Simulation summary

compound, symmetry, case, theory, remark, result, experiment
tetragonal Ga3 Ge1 Rh1 Y1(118) surface, "I4/mmm, No. 139", -, DFT (r2SCAN), perhaps lowered by a distortion, surface energy σ 0.8 J m-2, -
monoclinic C3 Mo2 Y2, "C2/m, No. 12", -, DFT (r2SCAN), -, λ⟨ω²⟩ (r2SCAN) 391 meV²; logarithmic moment ω_log of the Eliashberg spectral function at the r2SCAN level 32.9 meV, -
Zr2NiGa3, Cm, "(31-1) surface, no spin", DFT (r2SCAN), -, surface energy σ 1.7 J m-2, -
orthorhombic O4 Sr1 Te1, "Pbcn, No. 60", -, r2SCAN+rVV10, -, mean atomic volume 15 Å^3/atom, "volume 15.40 Å³/atom (295 K, diffraction)"
rhombohedral Na1 Sb1 Te2, "R-3m, No. 166", -, r2SCAN+rVV10, -, modulus of rigidity 20 GPa; E 51 GPa, -
orthorhombic Cu1 Pd1 Sr1, "Imma, No. 74", -, DFT (r2SCAN), -, phonon-limited electrical resistivity at 300 K in the lowest-resistivity direction 12.72 uOhm cm, -
ζ-Ta4C3, R-3m, -, DFT (r2SCAN), -, modulus of rigidity 189 GPa; E 469 GPa, -
Cd3Mn2Te5, I-4m2, -, DFT (r2SCAN), -, mean atomic volume 34 Å^3/atom, -
Heusler Co2FeIn, Fm-3m, -, DFT (r2SCAN), -, largest local moment 3.06 Bohr magnetons; μ_0M_s 1.22 T; magnitude of the spin polarisation P at the Fermi energy 44 %; FM stabilisation energy against the most favourable competing order 108 meV per magnetic atom, -
CsCl-type HfOs, -, -, DFT (r2SCAN), -, modulus of rigidity 131 GPa; E 332 GPa, -
arsenopyrite-type RuSbTe, "P21/c, No. 14", -, DFT (r2SCAN), -, modulus of rigidity 81 GPa; E 197 GPa, -
cubic antiperovskite Sr3PbO(110) surface, -, -, DFT (r2SCAN), -, surface energy σ 0.7 J m-2, -
YPtSi, Pnma, -, DFT (r2SCAN), -, volumetric mass density 9.28 g/cm³; decomposition energy ΔEd (compound minus competing phases) 8 meV atom⁻¹; atomisation energy per atom 6.10 eV/atom; total DOS at the Fermi energy 0.40 per eV per atom, -
cubic Cu1 S2, "Pa-3, No. 205", -, "Meep, on r2SCAN", -, wire-grid polarizer extinction ratio at 193 nm 37.1 dB; WGP transmittance at 193 nm 22 %, -
orthorhombic Mo1 O2, "Pnma, No. 62", -, r2SCAN+U, -, volumetric mass density 5.95 g/cm³; decomposition energy ΔEd (compound minus competing phases) 83 meV atom⁻¹; total DOS at the Fermi energy 0.06 per eV per atom, "Mo1 O2 (monoclinic (distorted rutile), P21/c): density 6.5 g/cm³"
ferropseudobrookite (FeTi2O5), -, start: r²SCAN+U, spin-polarised G0W0@r2SCAN+U (with r2SCAN+U's spin-orbit coupling added), -, "energy of the lowest empty d state above the CBM (G0W0 on r2SCAN+U, with SOC) 0.00 eV", -
orthorhombic Cd1 N1 Y2, "Cmcm, No. 63", -, DFT (r2SCAN), -, fraction of the positive contribution to thermal expansion canceled by modes with negative Grüneisen parameters at 300 K (r2SCAN) 0.00 %; fully quasi-harmonic mean linear thermal expansivity at T = 300 K computed with r2SCAN 11.8 ppm/K, -
tetragonal Sb1 Sc4 Te3, "I4/mmm, No. 139", -, r2SCAN+rVV10, -, modulus of rigidity 37 GPa; E 95 GPa, -
double perovskite Sr2CoTeO6, -, -, r2SCAN+U, -, calculated bandgap energy 2.5 eV, -
rhombohedral La3 S6 Sc1, "R-3, No. 148", -, r2SCAN+rVV10, -, B0 63 GPa, -
rhombohedral Au1 Cr1 Se2, "R3m, No. 160", -, DFT (r2SCAN), -, formation energy -0.4 eV/atom, -
zinc-blende BeS, -, -, "PBEsol, with HSE06's band energies", -, "acoustic-phonon contribution to the hole resistivity, to the nearest 5% 25 %; momentum relaxation time τm for holes 60 fs; magnitude of the Seebeck coefficient at a hole concentration of 10¹⁸ cm⁻³ in that model 490 μV K⁻¹; hole density-of-states effective mass (HSE06 bands) 1.37 m0; p-type weighted mobility μp(md*/m0)^(3/2) 220 cm²/Vs", -
rhombohedral Ca1 Mg1 O2(10-14) surface, "R-3m, No. 166", -, DFT (r2SCAN), -, surface energy σ 0.8 J m-2, -
orthorhombic C4 Os1 Sc3, "Immm, No. 71", -, DFT (r2SCAN), -, net magnetic moment μ 0.0 Bohr magnetons per atom, -